Computed values

Crystal, Space group, System, Method, Remark, Result, observed
Ir2Co3Si10, C2/m, -, MACE-MPA-0 (machine-learned potential), -, shear modulus (Hill average) 43.58 GPa; Young's modulus (Hill average) 120.9 GPa; Poisson's ratio (Hill average) 0.387; longitudinal speed of sound in a polycrystal 5.954 km/s; transverse speed of sound in a polycrystal 2.559 km/s; elastic Debye temperature 357.1 K, -
WSnO5, Pmc21, under uniaxial strain of -2% in the [001] direction, DFT-r2SCAN, -, lowest optical phonon at the zone centre (negative if imaginary) 37.86 cm⁻¹; mean electronic relative permittivity 3.626; long-wavelength refractive index (mean over directions) 1.904, -
vacancy-ordered double perovskite WRb2Cl6, Fm-3m, -, DFT-PBEsol, -, volume 26.3 Å³/atom, "volume 27.42 Å³/atom (293 K, diffraction)"
In4AlAs5, Cm, -, LAK, -, theoretical band gap 1.00 eV, -
SnSiO4, Imm2, -, HSEsol, -, theoretical smallest direct gap 4.652 eV, -
δ-TaN, Fm-3m, -, rVV10, doubtful, density of states within about 0.2 eV of the Fermi level 0.398 states/eV per atom, -
Sc4Y3N7, C2/m, -2.4% equibiaxial strain in (001), DFT-PBE, -, volume 12.5 Å³/atom, -
cubic Ag2O, -, under an applied pressure of 2 GPa, BLYP, doubtful: the gap is so narrow that the bands may be crossed or inverted, theoretical band gap 0.13 eV, Ag2O (Pn-3m): band gap 1.46 eV (p-type)
SnSi2O6, C222, "ε = +3% along [010], all other strain components zero", DFT-PBEsol, -, "energy relative to the unstrained cell 4.106 meV/atom; uniaxial stress, positive in tension 2.936 GPa", -
MoWSe2Te2, P3m1, under uniaxial strain of -2.4% in the [1-100] direction, GW (G0W0@PBE), doubtful, theoretical smallest direct gap 1.788 eV, -
AlIn3O6, Cm, -, DFT-PBE, doubtful, hole mass (harmonic mean over directions) 1.984 m_e, -
Al3GaAs4, Amm2, -, HSE06@PBE, -, theoretical band gap 1.87 eV, "Ga0.25Al0.75As (alloy, F-43m): band gap 2.0 eV (300 K, indirect, Schottky barrier photoresponse)"
SnZrS3Se, P3m1, -, PBE+D3(BJ), -, energy of formation -1.02 eV/atom, -
anti-K2NiF4-type Ca4Sb2O, -, -, r2SCAN+rVV10, -, volume 25.2 Å³/atom, volume 25.53 Å³/atom (diffraction)
TiO2, P3221, "+2.4% biaxial strain parallel to (0001), zero out-of-plane strain", DFT-PBEsol, doubtful, mean electron mass 1.14 m_e, "unstrained TiO2 (anatase, I41/amd): electron mass 1 m_e (single crystal)"
LiYF2I2, R3m, -, r2SCAN+rVV10+SOC, -, hole mass (harmonic mean over directions) 0.704 m_e, -